Computed values

1. Mg2CdTeSe2 (space group Cmc21): DD-r²SCANH with spin-orbit coupling calculated energy band gap 3.3 eV
2. InSbSe<sub>3</sub> (space group No. 62): G0W0 with spin-orbit coupling calculated energy band gap 1.5 eV; vs observed: band gap 0.92 eV (optical measurement)
3. Ca<sub>3</sub>Nb<sub>2</sub>O<sub>8</sub> (space group No. 166): HSE06 calculated energy band gap 5.8 eV
4. Mn<sub>2</sub>FeTaO<sub>6</sub> (space group No. 146): r²SCAN+U calculated energy band gap 1.9 eV
5. SrZrO<sub>3</sub> (space group No. 62): DD-RSH-CAM with spin-orbit coupling calculated energy band gap 6.6 eV
6. LaHSiO<sub>3</sub> (space group No. 190): r2SCAN calculated energy band gap 4.7 eV
7. CsAgS<sub>3</sub> (space group No. 15): HSE06 calculated energy band gap 2.1 eV
8. ordered CuAlSe<sub>1.5</sub>S<sub>0.5</sub> (space group No. 5): B3LYP calculated energy band gap 2.6 eV
9. ordered Ga<sub>0.5</sub>Al<sub>1.5</sub>O<sub>3</sub> (space group No. 2), start: r²SCAN: GW (G₀W₀@r²SCAN) calculated energy band gap 7.0 eV; vs observed: Ga0.5Al1.5O3 (alloy, R-3c): band gap 7.88 eV (film, XPS energy-loss onset)
10. Sr<sub>3</sub>CuAu<sub>2</sub> (space group No. 63): r²SCAN+rVV10 calculated energy band gap 0.0 eV
11. Ti<sub>4</sub>CuN<sub>2</sub> (space group No. 63): r2SCAN calculated energy band gap 0.0 eV
12. K4Hf5O12 (space group P-3m1): G0W0 with spin-orbit coupling calculated energy band gap 5.4 eV
13. luzonite-type In<sub>0.25</sub>Ga<sub>0.75</sub>As: QSGW calculated energy band gap 1.3 eV; vs observed: In0.25Ga0.75As (alloy, F-43m): band gap 1.18 eV (film, strained on GaAs, optical measurement)
14. CaInI<sub>3</sub> (space group No. 63): G0W0 with spin-orbit coupling calculated energy band gap 4.4 eV
15. La<sub>2</sub>CuInW<sub>4</sub>O<sub>16</sub> (space group No. 1): HSE06 calculated energy band gap 2.7 eV
16. CuZr<sub>24</sub>W<sub>7</sub>N<sub>48</sub> (space group No. 8): r2SCAN calculated energy band gap 0.0 eV
17. tolovkite (IrSbS): HSE06 calculated energy band gap 2.2 eV
18. brannerite-type ZnV<sub>2</sub>O<sub>6</sub>, start: r²SCAN: GW (G₀W₀@r²SCAN) calculated energy band gap 4.0 eV; vs observed: band gap 2.09 eV (powder, diffuse reflectance)
19. Ca<sub>2</sub>Zn(PO<sub>4</sub>)<sub>2</sub> (space group No. 12): an optimally tuned hybrid with spin-orbit coupling calculated energy band gap 7.6 eV
20. Er<sub>3</sub>CuSnS<sub>7</sub> (space group No. 173): HSE06 (remark: 4f levels left out) calculated energy band gap 2.5 eV
21. La5HgTe4 (space group I4/m): r²SCAN+rVV10 calculated energy band gap 0.0 eV
22. CaIn2Se4 (space group R-3m): evGW0 calculated energy band gap 1.5 eV
23. Tl<sub>2</sub>PbSiTe<sub>4</sub> (space group No. 121): HSE06 calculated energy band gap 1.1 eV
24. YCoW<sub>2</sub>O<sub>8</sub> (space group No. 1): r²SCAN+U calculated energy band gap 1.2 eV